Zr5AlSn3 (space group P63/mcm); r²SCAN; volume 21.5 Å^3/atom [measured: volume 21.16 Å³/atom (diffraction)]
ThAgHg (space group P63/mmc); r²SCAN; volume 23.8 Å^3/atom
ZrTaCN (space group P4/mmm); r²SCAN; volume 11.6 Å^3/atom
LiAsTe2 (space group R-3m); r²SCAN; volume 25.8 Å^3/atom
ordered Sn0.5Ge0.5 (space group F-43m); r2SCAN+rVV10; volume 28.4 Å^3/atom
Ti2AlB2 (space group P63/mmc); r2SCAN+rVV10; volume 11.9 Å^3/atom
Th5ScSi4 (space group P4/m); r²SCAN; volume 24.9 Å^3/atom
β-NiS; r²SCAN; volume 13.9 Å^3/atom [measured: volume 13.96 Å³/atom (diffraction)]
BeAs (space group F-43m); r2SCAN+rVV10; volume 17.0 Å^3/atom
TiGe2SiO8 (space group C2); r2SCAN+rVV10; volume 14.7 Å^3/atom
LiSb2Te (space group P-3m1); r²SCAN; volume 26.7 Å^3/atom
Cs3Bi (space group Fm-3m); r²SCAN; volume 51.8 Å^3/atom